Computed values

[SevenNet-0 (machine-learned potential)] L10 FeNi in P4/mmm, at 2 GPa: lowest zone-center optical phonon frequency (negative if imaginary) = 176.5 1/cm
[GAM] rhombohedral TaNb2W4Cr in R-3m, #166: density of states within about 0.2 eV of the Fermi energy = 0.613 states/eV per atom
[r2SCAN] tetragonal Hf2Rh in I4/mmm, #139: formation energy = -0.66 eV/atom; vs experiment: Hf2Rh (Fd-3m): formation enthalpy = -201 kJ/mol (give or take 0.016)
[MACE-MPA-0+D3(BJ) (machine-learned potential)] monoclinic C3H5AuClN in P21/m, #11, at p = 1 GPa (remark: without LO-TO splitting): ω_max(Γ) = 3085 1/cm
[r2SCAN] hexagonal V3Ga in P63/mmc, #194, using the V3Sn cell parameters: calculated E_gap = 0.00 eV; vs experiment: unstrained V3Ga (phase not stated): band gap = 0 eV (a metal, no gap)
[WC] LiCu3 in Pm-3m: formation energy = 0.00 eV/atom
[LDA] cubic CuAlC4N4 in P-43m, #215: calculated E_gap = 2.99 eV
[PBEsol] cubic LiHfRhGe in F-43m, #216: arithmetic mean of the Voigt and Reuss shear moduli = 71.50 GPa, aggregate Young's modulus Y (VRH) = 185.6 GPa, C11 = 207.7 GPa, C12 = 125.4 GPa, C44 = 103.5 GPa
[HSE06] trigonal Nb2C in P-3m1, #164, +1% isotropic strain within the (11-20) plane: density of states within about 0.2 eV of the Fermi energy = 0.219 states/eV per atom, ⟨vF⟩ = 3.573 10⁵ m/s, elastic strain energy = 3.772 meV atom⁻¹, mean biaxial stress (tension positive) = 4.536 GPa
[PBEsol] cubic Cd2Pd6B in Fm-3m, #225: cell volume per atom = 14.7 Å³ per atom
[r2SCAN+rVV10] trigonal HfMo3Se2Te6 in P3m1, #156, uniaxial strain ε = -2.4% along [0001]: density of states within about 0.4 eV of the Fermi energy = 0.199 states/eV per atom
[HSE06+D3] rhombohedral CH6BF4N3 in R3m, #160: length of lattice vector a = 7.373 angstrom, c = 8.585 angstrom, crystal density = 1.810 g/cm³, average nearest-neighbor distance = 1.159 angstrom, minimum first-shell distance around F = 1.384 angstrom, largest F–ligand distance in the first coordination shell = 1.409 angstrom; vs experiment: a = 7.452, c = 9.105 Å (diffraction)
[PBEsol] Pb4ZnSeTe4 in Cm: arithmetic mean of the Voigt and Reuss shear moduli = 10.96 GPa, aggregate Young's modulus Y (VRH) = 27.78 GPa, ν_VRH = 0.268, vL (polycrystal) = 2.082 km/s, transverse sound velocity vt of the polycrystalline aggregate = 1.172 km/s, Debye temperature (elastic) = 123.7 K
[PBEsol] rhombohedral GaAl4P2As3 in R3m, #160: transverse sound velocity vt of the polycrystalline aggregate = 3.479 km/s, Debye temperature (elastic) = 412.1 K
[N12] tetragonal LaCoSnN in P4/nmm, #129 (remark: doubtful): cell volume per atom = 17.5 Å³ per atom
[r2SCAN] SrZn2Sb2 in P-3m1, +1.2% uniaxial strain along [1-100]: density of states within about 0.2 eV of the Fermi energy = 0.027 states/eV per atom, elastic strain energy = 0.740 meV atom⁻¹, applied uniaxial stress (σ > 0 for tension) = 1.009 GPa
[r2SCAN] trigonal ScInAl2O6 in P-3m1, #164: formation energy = -3.10 eV/atom
[LDA] triclinic Ag2ZnBr2I2 in P1, #1: formation energy = -0.68 eV/atom
[HSE06] cubic NpP in Fm-3m, #225: density of states within about 0.2 eV of the Fermi energy = 0.609 states/eV per atom, spin polarization near EF = 61.70 %, largest on-site spin moment = 3.286 μ_B; vs experiment: ordered moment = 2.2 μB (for Np)
[MACE-MPA-0 (machine-learned potential)] rhombohedral Hf2Re3Fe in R-3m, #166: compression modulus = 235 GPa
[HSEsol] orthorhombic Lu3NbO7 in Pnma, #62: cell volume per atom = 12.4 Å³ per atom
[r2SCAN] CoPtCu5 in R3m: density of states within about 0.2 eV of the Fermi energy = 0.408 states/eV per atom, spin polarization near EF = -24.70 %, largest on-site spin moment = 1.976 μ_B
[PBEsol] orthorhombic InGa5Al2P2As6 in Fmm2, #42: calculated direct gap Eg,dir = 0.754 eV
[r2SCAN] monoclinic Pt2Co2GeSi3 in Pm, #6, shear strain of +3.6% between the [001] and [010] directions: average nearest-neighbor distance = 2.315 angstrom, minimum first-shell distance around Si = 2.255 angstrom, largest Si–ligand distance in the first coordination shell = 2.816 angstrom
[RPA@r2SCAN] monoclinic SnPtS3Se in Pm, #6: formation energy = -0.53 eV/atom
[WC] rhombohedral LiAlS2 in R-3m, #166 (remark: doubtful: it includes the strain energy of another functional's geometry): formation energy = -1.16 eV/atom
[HSE12s] cubic Ag in Im-3m, #229, uniaxial strain ε = +1.2% along [001]: density of states within about 0.2 eV of the Fermi energy = 0.243 states/eV per atom, ⟨vF⟩ = 16.06 10⁵ m/s
[r2SCAN] Sr3Zr2Se7 in I4/mmm, on the lattice of Sr3Ru2Se7: average nearest-neighbor distance = 2.686 angstrom, mean Zr-site bond distance (CN = 5) = 2.458 angstrom
[PBEsol] monoclinic AlNbO4, shear strain of +4.5% between the [100] and [010] directions (remark: doubtful): electron effective mass m* = 1.32 m0
[r2SCAN+rVV10] C7H9N in Fdd2: calculated E_gap = 4.20 eV
[PET-MAD-S 1.6 (machine-learned potential)] monoclinic Zr4Fe2Pt2SbAs3 in C2, #5, -1.5% isotropic strain within the (100) plane: cell volume per atom = 18.4 Å³ per atom
[PBEsol] Ti3MoAl2 in P-3m1, +0.75% uniaxial strain along [0001]: cell volume per atom = 15.7 Å³ per atom